Computed values

- AlB3Sb4 (P-43m): LDA calculated band gap 0.00 eV
- MoWS₄ (P-6m2), +2.4% uniaxial strain along [11-20], other dimensions held: PBE0@PBE calculated band gap 1.91 eV; vs measured: unstrained MoWS4 (alloy, P63/mmc): band gap = 1.4 eV (photoluminescence at ambient conditions)
- ScKF₄ (I-4m2), on the lattice of KGaF4: HSE03 calculated band gap 8.30 eV
- Ta₂PbBa₃O₉ (P6₃/mmc): HSE06@PBE calculated band gap 4.17 eV
- AlGa₂P₃ (P3m1): GW (G0W0@PBE) calculated band gap 2.21 eV
- Ge₃Si₅ (Cm), at 6 GPa: LDA (remark: doubtful: the gap is so narrow that the bands may be crossed or inverted) calculated band gap 0.11 eV
- Zn₂MgO₃ (P-3m1), at 3 GPa: HSEsol calculated band gap 3.50 eV; vs measured: Zn2MgO3 (alloy, P63mc): band gap = 3.99 eV (film, optical transmission)
- SiO2 (Fd-3m), -2.4% uniaxial strain along [111]: mBJ calculated band gap 8.96 eV; vs measured: unstrained SiO2 (phase not stated): band gap = 9.0 eV (300 K)
- Ta₂O₅ (Cm): HSE06@PBE calculated band gap 4.98 eV; vs measured: Ta2O5 (phase not stated): band gap = 4.2 eV (300 K)
- In (Pm-3m), at 1 GPa: GGA-PBE calculated band gap 0.00 eV; vs measured: In (I4/mmm) at ambient pressure: band gap = 0 eV (a metal, no gap)
- WZ AlAs: HSE06+D3(BJ) calculated band gap 2.41 eV; vs measured: AlAs (cubic, F-43m): band gap = 2.16 eV (indirect)
- GaB2N2Sb (Cm): HSE06@PBE calculated band gap 0.31 eV
- InSc₄N₅ (R-3m), +2% biaxial strain in the (0001) plane, other dimensions held: WC calculated band gap 0.46 eV
- Fe3Co2Cu7 (P-4m2), at 4 GPa: GGA-PBEsol calculated band gap 0.00 eV
- CoBaS₂ (P4/nmm): r²SCAN calculated band gap 0.00 eV
- Ba₂SrF₆ (P-3m1), +2.25% shear strain between [0001] and [11-20]: optB88-vdW calculated band gap 6.65 eV
- Cd₃HgS₂Se₂ (P3m1), +2% biaxial strain in the (0001) plane, other dimensions held: GGA-PBE calculated band gap 0.22 eV
- SnGe₂O₆ (C222): HSE06@PBE calculated band gap 4.56 eV
- MgZnSe2 (Cm), +1.6% biaxial strain in the (100) plane: GGA-PBEsol calculated band gap 1.73 eV
- GaSc₃N₄ (C2/m): GGA-PBE calculated band gap 0.56 eV
- Sc2GaAlO6 (P-6m2), -1.5% biaxial strain in the (10-10) plane: GGA-PBEsol calculated band gap 3.30 eV
- Nb₂SiAs (P6₃/mmc): TPSS calculated band gap 0.00 eV
- hexagonal La2O3 (P-3m1), +3% biaxial strain in the (0001) plane, other dimensions held: GW (G0W0@PBE) calculated band gap 4.93 eV; vs measured: unstrained La2O3 (P-3m1): band gap = 5.5 eV
- CdMgTe₂ (P3m1): PBE0@PBE calculated band gap 2.63 eV